Q: What does r2SCAN+U give for monoclinic MoCeBO<sub>6</sub> (P2<sub>1</sub>/c)?
A: The electron density of states mass is 6.2 m_e, the effective density of conduction states at 300 K is 3.9e+20 per cm³, the distance to the next conduction band of its spin is 0.00 eV, the distance to the conduction bottom of the other spin is 0.04 eV, the hole density of states mass is 26 m_e and the effective density of valence states at 300 K is 3.3e+21 per cm³.

Q: What does r2SCAN+rVV10 give for Ba8Bi5Sb (I-4)?
A: The states at the Fermi level per eV per atom of its element (Ba 5d) is 0.39, the states at the Fermi level per eV per atom of its element (Bi 6s) is 0.009, the states at the Fermi level per eV per atom of its element (Bi 6p) is 1.92, the states at the Fermi level per eV per atom of its element (Sb 5s) is 0.011 and the states at the Fermi level per eV per atom of its element (Sb 5p) is 1.32.

Task: estimate the r2SCAN+rVV10 result for triclinic AlHg<sub>2</sub>TlBr<sub>4</sub> (P1).
Answer: nearest neighbours (Al–Br) 2.30 Å, nearest neighbours (Hg–Hg) 3.18 Å and nearest neighbours (Tl–Hg) 3.18 Å

Task: estimate the r2SCAN+rVV10 result for monoclinic Al<sub>2</sub>Ba<sub>3</sub>Sb<sub>4</sub> (C2/m).
Answer: states at Fermi level with spin-orbit coupling 0.04 per eV per atom

Task: estimate the r2SCAN+rVV10 result for CaC12 (P6/mmm).
Answer: resistivity times mean free path along worst axis 49.2 ×10⁻¹⁶ Ω m²

Task: estimate the r²SCAN result for Zr2W2C3 (C2/m).
Answer: states at the Fermi level per eV per atom of its element (Zr 4d) 0.36, states at the Fermi level per eV per atom of its element (W 5d) 0.71 and states at the Fermi level per eV per atom of its element (C 2p) 0.14

Q: What does r2SCAN+rVV10 give for monoclinic GaY<sub>4</sub>SbTe<sub>2</sub> (P2/m)?
A: The absorption of a small sphere in water (400 to 700 nm) is 15 μm²/μm³ and the absorption of a small sphere in water (700 to 1350 nm) is 8.6 μm²/μm³.

Q: What does r²SCAN give for monoclinic Zn<sub>3</sub>PdSr<sub>3</sub> (C2/m)?
A: The plasma frequency is 3.01 eV, the rms Fermi velocity is 3.93 ×10⁵ m/s, the resistivity times mean free path is 24.2 ×10⁻¹⁶ Ω m², the lowest plasma frequency is 2.18 eV, the highest plasma frequency is 3.65 eV and the resistivity times mean free path along best axis is 17.6 ×10⁻¹⁶ Ω m².

Q: What does r²SCAN give for monoclinic PdEuKO<sub>3</sub> (C2/m)?
A: The electrons per atom (filled shells, K 3p) is 5.9, the band centre from the valence band top (filled shells, K 3p) is -13.09 eV, the electrons per atom (filled shells, Eu 5d) is 1.2, the band centre from the valence band top (filled shells, Eu 5d) is -3.26 eV, the electrons per atom (filled shells, Eu 4f) is 6.3 and the band centre from the valence band top (filled shells, Eu 4f) is -1.18 eV.

Q: What does r²SCAN give for Tl4Pa3NbO12 (Im-3m)?
A: The mean Bader charge (Tl) is 0.75 e, the mean Bader charge (Pa) is 2.98 e, the mean Bader charge (Nb) is 2.87 e and the mean Bader charge (O) is -1.23 e.

Q: What does r²SCAN give for Au2GaAl6 (Immm)?
A: The elastic constant (C11) is 157 GPa, the elastic constant (C12) is 97.3 GPa, the elastic constant (C13) is 49.8 GPa, the elastic constant (C22) is 143 GPa, the elastic constant (C23) is 73.5 GPa and the elastic constant (C33) is 187 GPa.

Task: estimate the r²SCAN result for monoclinic bismuth sulfate (C2/c).
Answer: electrons per atom (filled shells, Bi 6s) 1.9, band centre from the valence band top (filled shells, Bi 6s) -7.97 eV, electrons per atom (filled shells, Bi 6p) 1.1, band centre from the valence band top (filled shells, Bi 6p) -5.61 eV, electrons per atom (filled shells, S 3p) 1.2 and band centre from the valence band top (filled shells, S 3p) -6.20 eV

Q: What does r²SCAN give for monoclinic gadolinium oxyhydroxide (P2<sub>1</sub>/m)?
A: The mean Bader charge (Gd) is 2.16 e, the mean Bader charge (O) is -1.36 e and the mean Bader charge (H) is 0.55 e.

Q: What does r2SCAN+rVV10 give for tetragonal Ca<sub>2</sub>Ge<sub>2</sub>Bi (P4/mbm)?
A: The bulk modulus is 53 GPa.

Q: What does r2SCAN+rVV10 give for CsGaSb2 (C2/c)?
A: The mean Bader basin volume (Cs) is 37.0 Å³, the mean Bader basin volume (Ga) is 20.8 Å³ and the mean Bader basin volume (Sb) is 41.0 Å³.

Task: estimate the r²SCAN result for orthorhombic ordered Hf<sub>0.625</sub>Zr<sub>0.375</sub> (Pmm2).
Answer: electrons per atom (filled shells, Hf 5d) 3.0, band centre from the Fermi level (filled shells, Hf 5d) -1.74 eV, electrons per atom (filled shells, Zr 4d) 3.1 and band centre from the Fermi level (filled shells, Zr 4d) -1.63 eV

Q: What does r2SCAN+U shifted to the HSE06 gap give for trigonal TiGeMoO<sub>6</sub> (P-31c)?
A: The refractive index at long wavelengths is 2.43, the electronic permittivity is 5.90, the refractive index at 589 nm is 2.68, the birefringence at long wavelengths is 0.034, the birefringence at 589 nm is 0.144 and the onset of direct absorption at 1 per μm is 1.89 eV.

Task: estimate the HSE06 result for triclinic InMnTl<sub>2</sub>O<sub>6</sub> (P1).
Answer: computed least direct gap 0.84 eV

Task: estimate the HSE06 result for rhombohedral MnMgCa<sub>3</sub>O<sub>6</sub> (R-3c).
Answer: computed band gap 4.38 eV

Q: What does HSE06 give for Cu3MnS4 (I-42m)?
A: The computed gap of one spin is 3.49 eV.

Q: What does r²SCAN give for Dy3NiGaSe7 (P63)?
A: The volume is 23.2 Å³/atom.

Q: What does r²SCAN give for monoclinic Pd<sub>2</sub>Ni<sub>2</sub>TiHf<sub>2</sub>As<sub>4</sub> (Pm)?
A: The volume is 16.5 Å³/atom.

Q: What does HSE06 give for monoclinic V<sub>3</sub>TiO<sub>9</sub> (Cc)?
A: The sizes of the largest moments within atomic spheres (V) is 0.63 μB.

Measurements on Ga3Ti2Zr3 (P63/mcm) find a volume of 18.94 Å³/atom (diffraction).
Task: estimate the r²SCAN result for hexagonal Ga<sub>3</sub>Ti<sub>2</sub>Zr<sub>3</sub> (P6<sub>3</sub>/mcm).
Answer: volume 18.7 Å³/atom

Task: estimate the r²SCAN result for trigonal Cu<sub>3</sub>FrS<sub>2</sub> (P-3m1).
Answer: r2SCAN gap without the coupling 1.74 eV

Task: estimate the r²SCAN result for monoclinic AlNb<sub>4</sub>Ta (C2/m).
Answer: permittivity at 633 nm (ε1) -7.6 and permittivity at 633 nm (ε2) 28

Q: What does r²SCAN give for orthorhombic Ga<sub>3</sub>Co<sub>2</sub>Zr (Cmcm)?
A: The electrons per atom (filled shells, Zr 4d) is 3.0, the band centre from the Fermi level (filled shells, Zr 4d) is -2.35 eV, the electrons per atom (filled shells, Co 3d) is 7.9, the band centre from the Fermi level (filled shells, Co 3d) is -1.92 eV, the electrons per atom (filled shells, Ga 4s) is 1.1 and the band centre from the Fermi level (filled shells, Ga 4s) is -7.10 eV.

Q: What does r²SCAN give for SrAg2SiSe2S2 (C2)?
A: The elastic constant (C46) is 0.1 GPa.

Task: estimate the r2SCAN+rVV10 result for VAt2Cl (Cmcm).
Answer: states at Fermi level with spin-orbit coupling 0.46 per eV per atom

Task: estimate the r²SCAN result for monoclinic SrScP<sub>2</sub>O<sub>8</sub> (C2/m).
Answer: net moment 0.08 μB/atom

Q: What does r²SCAN give for orthorhombic TiNaCsO<sub>3</sub> (Cmcm)?
A: The elastic constant (C44) is 28.3 GPa, the elastic constant (C55) is 9.7 GPa and the elastic constant (C66) is 20.5 GPa.

Task: estimate the r²SCAN result for Mg5In (Cmmm).
Answer: field gradient Vzz (In) 2.21 ×10²¹ V/m², field gradient's asymmetry (In) 0.46, quadrupole coupling size (In) 41.2 MHz and highest NQR line (In) 6.75 MHz